{"formula": "Cd1 K2", "sg": "P6/mmm, no. 191", "xc": "r2SCAN+SOC", "cell volume per atom [Å³/atom]": 42.5}
{"formula": "Co1 Ru3 Ti3 W1", "sg": "P4mm, no. 99", "xc": "DFT-PBEsol", "cell volume per atom [Å³/atom]": 13.9}
{"formula": "Bi1 La4 S7", "sg": "P-4m2, no. 115", "case": "under 3 GPa", "xc": "PET-OMat-S (machine-learned potential)", "cell volume per atom [Å³/atom]": 23.2}
{"formula": "Au1 Br4 Cl2 Cs2 Cu1", "sg": "I4/mmm, no. 139", "case": "-1% [100] uniaxial strain", "xc": "DFT-HSE06", "cell volume per atom [Å³/atom]": 33.5}
{"formula": "V6CrGe", "sg": "Pm-3", "xc": "DFT-PBEsol", "cell volume per atom [Å³/atom]": 12.7}
{"formula": "Li1 Lu1 S2", "sg": "R-3m, no. 166", "xc": "TM", "cell volume per atom [Å³/atom]": 18.7}
{"formula": "Ge1 I3", "sg": "R-3, no. 148", "case": "ε_biax = +1.5% in the (10-10) plane", "xc": "HSE06+D3", "cell volume per atom [Å³/atom]": 47.8}
{"formula": "Co2 In2 Pd1 Pt1", "sg": "P3m1, no. 156", "xc": "HSE12s", "cell volume per atom [Å³/atom]": 16.4}
{"formula": "antiperovskite Ba₃SnO", "sg": "Pm-3m, no. 221", "case": "-1.5% [001] uniaxial strain", "xc": "DFT-PBEsol", "cell volume per atom [Å³/atom]": 31.0, "experiment": "unstrained Ba3SnO (Pm-3m): volume = 32.34 Å³/atom (diffraction)"}
{"formula": "ScO2", "sg": "I41/amd", "xc": "DFT-PBEsol", "cell volume per atom [Å³/atom]": 13.7}
{"formula": "Al1 B1 Ga3 Sb5", "sg": "R3m, no. 160", "case": "ε_biax = +3% in the (0001) plane", "xc": "DFT-r2SCAN", "cell volume per atom [Å³/atom]": 28.1}
{"formula": "C₄H₈N₂O₂S", "sg": "P-1, no. 2", "xc": "r2SCAN+D3(BJ)", "cell volume per atom [Å³/atom]": 9.3, "experiment": "volume = 9.64 Å³/atom (173 K, diffraction)"}
{"formula": "Ag4 S6 Si1 Sn1", "sg": "Cm, no. 8", "xc": "DFT-PBEsol", "cell volume per atom [Å³/atom]": 22.0}
{"formula": "Fe1 Li2 Ni9", "sg": "P4/mmm, no. 123", "xc": "DFT-PBEsol", "cell volume per atom [Å³/atom]": 10.5}
{"formula": "cadmium(II) selenide (CdSe)", "sg": "P6₃/mmc, no. 194", "xc": "r2SCAN+rVV10", "cell volume per atom [Å³/atom]": 27.3, "experiment": "CdSe (P63mc): volume = 28.05 Å³/atom (diffraction)"}
{"formula": "Cd5 S3 Te2", "sg": "Imm2, no. 44", "case": "ε_biax = -0.75% in the (010) plane", "xc": "Stillinger-Weber (force field)", "cell volume per atom [Å³/atom]": 27.9}